DFT results

| crystal | space group | case | functional | remark | result | experimental value |
|---|---|---|---|---|---|---|
| L12 PdCu3 | Pm-3m | - | LDA | - | near-Fermi-level density of states (DOS, window half-width ≈ 0.4 eV) 0.391 states/eV per atom | - |
| Ca3Au2Zn9 | C2/m | neutral vacancy on the Zn sublattice (V_Zn) (9-fold site), 28 atoms per supercell | HSEsol | - | near-Fermi-level density of states (DOS, window half-width ≈ 0.4 eV) 0.350 states/eV per atom | - |
| Y2Rh3Au | R-3m | neutral Y-on-Au antisite (Y_Au), 24-atom simulation cell, with respect to the elemental phases | HSE | doubtful: it includes the strain energy of another functional's geometry | defect formation energy 0.7 eV | - |
| ordered Ga0.25Al0.75N | Cc | - | mTASK | - | theoretical widest DOS gap near the Fermi level EF 4.760 eV; theoretical energy separation between the highest filled and lowest empty states 4.760 eV | Ga0.25Al0.75N (alloy, wurtzite, P63mc): band gap = 5.25 eV (film, 300 K, deep-UV photoluminescence) |
| NiAuAgIn2 | P3m1 | neutral In vacancy (next to 3 Ag, 3 Au, 3 In and 2 Ni), 30-atom cell | HSE12 | - | near-Fermi-level density of states (DOS, window half-width ≈ 0.4 eV) 0.340 states/eV per atom | - |
| Ag2HgGeSTe3 | Cm | Br substitutional on S (Br_S), 1-in-4 replacement | SevenNet-l3i5 (machine-learned potential) | - | energy of substitution -0.3 eV | - |
| magnesium silicide (Mg2Si) | P4/nmm | (100) facet, 10.3-Å-thick slab | sX-LDA | doubtful: it includes the strain energy of another functional's geometry | surface energy 0.9 J/m² | - |
| ordered Mg0.125Zn0.875S0.125Se0.875 | Cm | neutral vacancy on the Se sublattice (V_Se) (site 5 of 5), 32-atom simulation cell, with respect to the elemental phases | GGA-PBEsol | - | defect formation energy 3.5 eV | - |
| lanthanum diarsenide (LaAs2) | P2_1/c | (010) facet, 13.7-Å-thick slab | r²SCAN | - | mean nearest-neighbor separation 2.656 angstrom; slab thickness between the outermost nuclei 12.04 angstrom; shortest nearest-neighbor distance 2.429 angstrom | - |
| Ga4Bi3Sb | P-43m | - | r²SCAN | - | E_f -0.1 eV atom⁻¹ | - |
| ScHfZnIn | P4mm | (110) facet, 6.7-Å-thick slab | r²SCAN | - | theoretical electronic band gap 0.0 eV | - |
| Ga5Al2N7 | Imm2 | - | PET-OMat-S (machine-learned potential) | - | GH 111.6 GPa; Hill-averaged Young's modulus 275.6 GPa; Poisson's ratio (Hill) 0.235; theoretical Vickers hardness (Hv, empirical model) 16.85 GPa | - |
| Ca2LaRh | Cmcm | (110) facet, 11.2-Å-thick slab | HSE | doubtful: it includes the strain energy of another functional's geometry | surface energy 0.8 J/m² | - |
| La2RuPd | Fm-3m | - | mBEEF | - | near-Fermi-level density of states (DOS, window half-width ≈ 0.2 eV) 0.541 states/eV per atom; ⟨vF⟩ 4.132 10⁵ m/s | - |
| Pt2Si | I4/mmm | Mg substituting for Si, 1 in 8 | PET-OMat-S (machine-learned potential) | - | energy of substitution 0.4 eV | - |
| Y2Ir4CoSi3 | P-4m2 | Pd substitutional on Ir (Pd_Ir) (site 1 of 3), 1-in-16 replacement | r²SCAN | - | near-Fermi-level density of states (DOS, window half-width ≈ 0.4 eV) 0.468 states/eV per atom; spin polarization near the Fermi level -1.01 %; total spin magnetic moment of the cell 7.79 Bohr magnetons; largest local magnetic moment (spin contribution) 2.020 Bohr magnetons | - |
| AgTeSe4 | P2/c | - | OFR2 | doubtful: it includes the strain energy of another functional's geometry | E_f 0.1 eV atom⁻¹ | - |
| ferrous sulfate (FeSO4) | Pmn2_1 | (100) facet, 5.9-Å-thick slab | r²SCAN | not the ground state | E_vac − E_VBM 5.4 eV | - |
| HfZr3Co4Ni4In4 | P-43m | - | HSE | - | magnetic moment 0.5 μB/atom | - |
| PtCoO2 delafossite | - | Ni substitutional on Co (Ni_Co), doped with 25% nickel | LDA | doubtful | near-Fermi-level density of states (DOS, window half-width ≈ 0.4 eV) 0.402 states/eV per atom | - |
| H3SBr | R3m | - | DSH | - | theoretical widest DOS gap near the Fermi level EF 6.788 eV; theoretical energy separation between the highest filled and lowest empty states 6.788 eV | - |
| YScCu | P4/nmm | - | HSE | - | near-Fermi-level density of states (DOS, window half-width ≈ 0.4 eV) 0.882 states/eV per atom | - |
| Hf6ZrNbN8 | C2 | - | r²SCAN | - | theoretical electronic band gap 0.0 eV | - |
| Ge5Si2C9 | Pm | neutral C vacancy (site 1 of 9), 32-atom cell, from the pure elements | r²SCAN | doubtful: it includes the strain energy of another functional's geometry | defect formation energy 0.5 eV | - |